Calculated properties

SnTaTe4 [P-6m2] by rev-vdW-DF2 => density 7.675 g/cm³, mean distance to the nearest neighbour 2.949 Å, lattice constant a 3.695 Å, lattice constant c 14.82 Å, mean distance from the Ta site to its 6 nearest neighbours 2.811 Å
HfZrSi2O8 [C222] by PBEsol => density 5.582 g/cm³, mean distance to the nearest neighbour 1.827 Å, lattice constant a 5.243 Å, lattice constant b 9.823 Å, lattice constant c 5.243 Å, mean distance from the Si site to its 6 nearest neighbours 1.831 Å
KLaTi2O6 [Amm2] by PBE => density 4.990 g/cm³, mean distance to the nearest neighbour 2.067 Å, lattice constant a 7.860 Å, lattice constant b 5.586 Å, lattice constant c 5.605 Å, mean distance from the Ti site to its 6 nearest neighbours 1.985 Å
ordered Ga0.5Sc0.5N [Cm] by PBE => density 4.520 g/cm³, mean distance to the nearest neighbour 2.009 Å, lattice constant a 12.02 Å, lattice constant b 3.382 Å, lattice constant c 7.895 Å, β of the conventional cell 101.6 °
In2AlGaN2As2 [Fmm2] by PBEsol => density 5.717 g/cm³, mean distance to the nearest neighbour 2.130 Å, lattice constant a 6.712 Å, lattice constant b 7.870 Å, lattice constant c 11.09 Å, mean distance from the N site to its 4 nearest neighbours 2.091 Å
Ti6BSi2 [P-62m] by PBE => density 4.446 g/cm³, mean distance to the nearest neighbour 2.503 Å, lattice constant a 6.786 Å, lattice constant c 3.317 Å, mean distance from the Ti site to its first shell of neighbours 2.805 Å; vs measured: a = 6.803, c = 3.337 Å (polycrystal, 295 K, X-ray diffraction)
TiHf2NbO8 [Cmm2] by r²SCAN => density 7.308 g/cm³, mean distance to the nearest neighbour 2.015 Å, lattice constant a 6.701 Å, lattice constant b 6.761 Å, lattice constant c 6.276 Å, mean distance from the Ti site to its 6 nearest neighbours 2.030 Å
NbW2Re [P4mm] by PBEsol => density 16.97 g/cm³, mean distance to the nearest neighbour 2.729 Å, lattice constant a 3.158 Å, lattice constant c 6.346 Å, mean distance from the Re site to its 8 nearest neighbours 2.737 Å
YbTe [Fm-3m] by PBE => density 7.802 g/cm³
ZnGeSi2N4 [I-4] by PBEsol => density 4.643 g/cm³, mean distance to the nearest neighbour 1.857 Å, lattice constant a 4.690 Å, lattice constant c 8.137 Å, mean distance from the Zn site to its 4 nearest neighbours 2.119 Å
WTaSe2Te2 [P3m1] by rev-vdW-DF2 => density 9.083 g/cm³, mean distance to the nearest neighbour 2.658 Å, lattice constant a 3.487 Å, lattice constant c 27.01 Å, mean distance from the Ta site to its 6 nearest neighbours 2.654 Å
HfSnO4 [I41/a] by r²SCAN => density 8.888 g/cm³, mean distance to the nearest neighbour 2.006 Å, lattice constant a 5.063 Å, lattice constant c 10.53 Å, shortest distance from Sn to another atom 1.985 Å